Calculated properties

According to DFT (PBEsol), ordered ZnSe₀.₅Te₀.₅ (space group P3m1) (remark: without LO-TO splitting) has a highest zone-center phonon frequency of 212 cm-1. At the DFT (PBEsol) level, ordered In₀.₅Al₀.₅N (space group P3m1) (under uniaxial strain of +2.25% in the [11̄00] direction) (remark: without LO-TO splitting) shows a highest zone-center phonon frequency of 699 cm-1. According to MACE-MPA-0 (machine-learned potential), CuCoW (space group P3₁12) (remark: without LO-TO splitting) has a highest zone-center phonon frequency of 215 cm-1. At the DFT (PBEsol) level, TiNbSr₂O₆ (space group P4/mmm) (remark: without LO-TO splitting) shows a highest zone-center phonon frequency of 676 cm-1. In the lab, unstrained NaCO2 (P21/c) shows a highest zone-centre phonon of 1643 cm⁻¹ (Raman microprobe). At the DFT (PBEsol) level, natroxalate (NaCO₂) (+1% [010] uniaxial strain, lateral dimensions fixed) (remark: without LO-TO splitting) shows a highest zone-center phonon frequency of 1640 cm-1. At the Stillinger-Weber (force field) level, an ultrathin sheet of ordered MoSe₀.₅S₁.₅ (ε_biax = +1.6% in plane) (remark: without LO-TO splitting) shows a highest zone-center phonon frequency of 498 cm-1. According to PET-OMat-S (machine-learned potential), ordered GaSb₀.₈As₀.₂ (space group R3m) (remark: without LO-TO splitting) has a highest zone-center phonon frequency of 238 cm-1. According to DFT (PBEsol), defect chalcopyrite Al₂HgSe₄ ((110) in-plane biaxial strain of -1.5%) (remark: without LO-TO splitting) has a highest zone-center phonon frequency of 377 cm-1. According to r2SCAN meta-GGA, HgAgO (space group P4/mmm) (remark: without LO-TO splitting) has a highest zone-center phonon frequency of 489 cm-1. According to MACE-MPA-0 (machine-learned potential), CuPt-ordered InGaAs2 (space group R3m) (remark: without LO-TO splitting) has a highest zone-center phonon frequency of 238 cm-1. According to PET-OMat-S (machine-learned potential), ordered VSi₀.₅Ge₁.₅ (space group Amm2) (remark: without LO-TO splitting) has a highest zone-center phonon frequency of 292 cm-1. At the DFT (PBEsol) level, RuSi₂ (space group Fm3̄m) (using the CoSi₂ cell parameters) (remark: without LO-TO splitting) shows a highest zone-center phonon frequency of 401 cm-1.